Calculated properties

Crystal, Space group, System, Functional, Average volume per atom [Å³/atom], measured
Mg₄Te₃Se, "Pm-3m, no. 221", -, BLYP+D3(BJ), 24, -
CdMgRb₂F₆, "Fm-3m, no. 225", +2.25% biaxial strain in the (001) plane, r2SCAN meta-GGA, 16, -
AgBS₂, "Cc, no. 9", at 4 GPa, r2SCAN meta-GGA, 18, -
Cu2HgPbS2Se2, Fmm2, -, DFT (PBEsol), 23, -
dimagnesium tricarbide, "C2/m, no. 12", -, DFT (PBEsol), 11, -
HfTiMnCo, P4mm, -, HSE06 hybrid DFT, 14, -
1T-palladium diselenide, "P-3m1, no. 164", -2% uniaxial strain along [0001], SCAN, 20, unstrained PdSe2 (Pbca): volume = 21.20 Å³/atom (diffraction)
Ga₄PAs₃, "P-43m, no. 215", -, GFN1-xTB (tight binding), 24, -
Pt₂Sc₃Mg₃, "P-62m, no. 189", -, optB88-vdW, 20, -
PbSnHg₂P₄, "I-4, no. 82", -, r2SCAN meta-GGA, 26, -
Zn₂AgZr₃, "P4mm, no. 99", -, vdW-DF2, 21, -
CaH₄Se₂Br₂, "C2/m, no. 12", -, AM05, 25, -